{"formula": "Be", "sg": "P63/mmc", "case": "under uniaxial strain of +2.4% in the [0001] direction", "experiment": "unstrained Be (P63/mmc): resistivity = 3.57 μΩ cm (along c, 298 K)", "xc": "GGA-PBEsol", "c-axis electron-phonon resistivity at 300 K [μΩ cm]": 5.112, "electron mean free path (EMFP) at 300 K [nm]": 61.01}
{"formula": "LiPd", "sg": "P-6m2", "xc": "GGA-PBEsol", "c-axis electron-phonon resistivity at 300 K [μΩ cm]": 9.647, "electron mean free path (EMFP) at 300 K [nm]": 32.21}
{"formula": "B11 ZrAg", "sg": "P4/nmm", "xc": "GGA-PBEsol", "remark": "doubtful", "c-axis electron-phonon resistivity at 300 K [μΩ cm]": 15.85, "λep": 0.269}
{"formula": "AlB2-type TaB2", "sg": "P6/mmm", "case": "at 8 GPa", "experiment": "TaB2 (hexagonal, P6/mmm) at ambient pressure: resistivity = 37 μΩ cm", "xc": "GGA-PBEsol", "remark": "doubtful", "c-axis electron-phonon resistivity at 300 K [μΩ cm]": 8.086, "λep": 0.796}
{"formula": "γ-CuTi-type TiAg", "xc": "r²SCAN", "remark": "doubtful", "c-axis electron-phonon resistivity at 300 K [μΩ cm]": 14.95, "λep": 0.149}
{"formula": "hexagonal close-packed Y", "experiment": "resistivity = 35.5 μΩ cm (along c, 295 K, handbook value), electron–phonon coupling constant = 0.3 (α)", "xc": "GGA-PBEsol", "c-axis electron-phonon resistivity at 300 K [μΩ cm]": 31.74, "λep": 0.659, "electron mean free path (EMFP) at 300 K [nm]": 2.222}
{"formula": "α-Ta", "case": "biaxially strained by +1% in the (001) plane", "experiment": "unstrained Ta (Im-3m): resistivity = 12.45 μΩ cm (293 K)", "xc": "GGA-PBEsol", "c-axis electron-phonon resistivity at 300 K [μΩ cm]": 12.54, "electron mean free path (EMFP) at 300 K [nm]": 3.594}